cubic AcPtSb in P2_13
functional: r2SCAN+rVV10
G-modulus: 27.7 GPa
Young modulus: 74.7 GPa

rhombohedral N2TiV in R-3m
functional: PBE
density ρ: 5.73 g/cm³
formation energy ΔE_cp relative to the most competing phases: 88 meV/atom
atomisation energy per atom: 6.66 eV atom⁻¹
N(E_F): 0.44 per eV per atom

Cs2TaSbTe2 in Cmcm
functional: PBE
formation enthalpy: -0.51 eV atom⁻¹

Ni16Sc6Si7 G-phase
functional: PBEsol, Reuss's bound at 300 K
bulk modulus in the Reuss approximation at 300 K calculated with the PBEsol functional: 166.4 GPa

LiCrF4 in P2/c
functional: r2SCAN+U
magnetization M: 0.50 μB/atom

orthorhombic CsInO6Pb2 in Cmcm
functional: r2SCAN+rVV10
magnetization M: 0.00 μB/atom

monoclinic H6IPSi in Cm
functional: r2SCAN+D4
density ρ: 2.14 g/cm³

rhombohedral CsPS3 in R3
functional: HSE06
calculated min. direct gap: 3.81 eV

Hf2Ni6Be11 in R-3m
functional: r2SCAN
density ρ: 7.11 g/cm³
atomisation energy per atom: 4.68 eV atom⁻¹
N(E_F): 0.62 per eV per atom

CaO2 in Pa-3
functional: r2SCAN
density ρ: 3.02 g/cm³
formation energy ΔE_cp relative to the most competing phases: 67 meV/atom
atomisation energy per atom: 4.68 eV atom⁻¹
measured: CaO2 (I4/mmm): density = 3.23 g/cm³

NiPt2Ga4 in P4/mmm
functional: r2SCAN
V/N: 14.9 A^3/atom

trigonal Ag3Ba2P3Sr in P3m1
functional: HSEsol
formation enthalpy: -0.86 eV atom⁻¹

tetragonal BaCoF4 in I-42m
functional: r2SCAN
V/N: 17.6 A^3/atom
measured: BaCoF4 (Cmc21): volume = 15.11 Å³/atom (296 K, diffraction)

LiYbAlF6 in P-31c
functional: r2SCAN
density ρ: 4.96 g/cm³
formation energy ΔE_cp relative to the most competing phases: -6 meV/atom
atomisation energy per atom: 5.17 eV atom⁻¹

tetragonal Ca2GaNi4Si3 in P4mm
functional: r2SCAN
density ρ: 5.02 g/cm³
formation energy ΔE_cp relative to the most competing phases: 11 meV/atom
atomisation energy per atom: 4.56 eV atom⁻¹
N(E_F): 0.57 per eV per atom

PrIr4B4 in P42/n
functional: PBE
bulk elastic modulus: 233 GPa